First-principles data

Crystal	Space group	Case	Functional	Result	experiment
IrLi2CuH6	#164	-	DFT (PBEsol)	energy of formation -0.32 eV/atom	-
MnGaGe	P4/nmm	+1% biaxial strain in the (001) plane	r2SCAN meta-GGA	net moment 0.86 μB/atom	unstrained MnGaGe (P4/nmm): saturation moment per atom 0.5533 μB (4.2 K, saturation magnetization)